Interstitial H (H<sub>i</sub>) in monoclinic Cu<sub>4</sub>Ga<sub>3</sub>AlTe<sub>8</sub> (#5) was studied in r2SCAN+rVV10, against HSE06's band edges, where its defect's deepest level, from the nearer band edge equals 0.51 eV, its defect's donor level, below the conduction-band bottom equals 0.96 eV, its defect's acceptor level, above the valence-band top equals 0.51 eV and its formation energy of interstitial H⁺ at the valence-band top equals 1.52 eV.
rhombohedral Hg<sub>2</sub>Nb<sub>9</sub>N<sub>8</sub> (#160) was studied in r²SCAN, where its net moment equals 0.00 μB per atom.
Within r2SCAN+rVV10, triclinic SnNbS<sub>3</sub> (#2) is found to have a density of 4.58 g/cm³, an energy above competing phases of 52 meV/atom, a cohesive energy of 4.81 eV/atom and a states at Fermi level of 0.31 per eV per atom.
rhombohedral Li<sub>3</sub>SnF<sub>6</sub> (#148) was studied in r2SCAN+rVV10, where its density equals 3.43 g/cm³, its energy above competing phases equals 119 meV/atom and its cohesive energy equals 4.24 eV/atom.
Ni8CrGe7Te8O48 (C2) was studied in r2SCAN+U, where its energy of formation equals -1.42 eV per atom.
Within HSEsol, Cu16Zn7InSn8NTe7Se24 (Cm) is found to have a density of 5.87 g/cm³.
Measurements on MoS2 (P63/mmc) find a bulk modulus of 53.4 GPa (powder, energy-dispersive synchrotron XRD in a diamond anvil cell). Within r2SCAN+D4, monoclinic molybdenum disulphide (#12) is found to have a bulk modulus of 51 GPa.
Within r²SCAN, monoclinic KGaTi<sub>3</sub>O<sub>8</sub> (#10) is found to have an energy of formation of -2.96 eV per atom.